First-principles data

WMo2ReS8 (Pmm2), uniaxially strained by +2% along [100] / revPBE / density of states within about 0.4 eV of the Fermi level 0.263 states/eV per atom
Fe2Pt3 (R-3m), -1.5% biaxial strain in the (0001) plane / LDA / volume 13.5 Å³/atom
Cs2N2O3S3 (Pm) / PBEsol / energy of formation -0.57 eV/atom
ScInGa2O6 (P-3m1) / LDA (remark: without LO-TO splitting) / top optical phonon 689 cm-1
HfSi2N4 (R3m), -1% equibiaxial strain in (11-20) / PBE (remark: doubtful) / hole mass (harmonic mean over directions) 1.124 m_e
ordered Nb0.25Ta0.75P (Pm), uniaxially strained by -1.2% along [100] / PBEsol / density of states within about 0.2 eV of the Fermi level 0.319 states/eV per atom / energy relative to the unstrained cell 1.323 meV/atom / uniaxial stress, positive in tension -2.319 GPa
Pb3Sn2ZnTe6 (P4mm) / PET-MAD-S 1.6 (machine-learned potential) / energy of formation -0.36 eV/atom
Cd2AsCl (R3m) / PBEsol (remark: doubtful) / elastic constant C44 5.69 GPa / Poisson's ratio (Hill average) 0.364 / longitudinal speed of sound in a polycrystal 3.093 km/s / transverse speed of sound in a polycrystal 1.431 km/s / elastic Debye temperature 156.9 K
In2GaTe2Se (Immm), at 1 GPa / r2SCAN / lattice constant a 4.187 Å / lattice constant b 6.062 Å / lattice constant c 12.56 Å / density 6.598 g/cm³ / mean distance to the nearest neighbour 2.906 Å / shortest distance from Se to its first shell of neighbours 2.880 Å
Y2ZrO5 (C2/c), +0.75% equibiaxial strain in (001) / PBEsol / lattice constant a 11.81 Å / lattice constant b 5.529 Å / lattice constant c 7.603 Å / density 5.123 g/cm³ / mean distance to the nearest neighbour 2.119 Å / shortest distance from Zr to its first shell of neighbours 2.090 Å
PdBi (P63/mmc) / PBEsol / volume 22.1 Å³/atom; vs experiment: volume = 22.04 Å³/atom (diffraction)
CoNiSi4 (R-3m), -1.6% equibiaxial strain in (11-20) / GFN1-xTB (tight binding) / energy relative to the unstrained cell 4.056 meV/atom / mean in-plane stress, positive in tension -2.962 GPa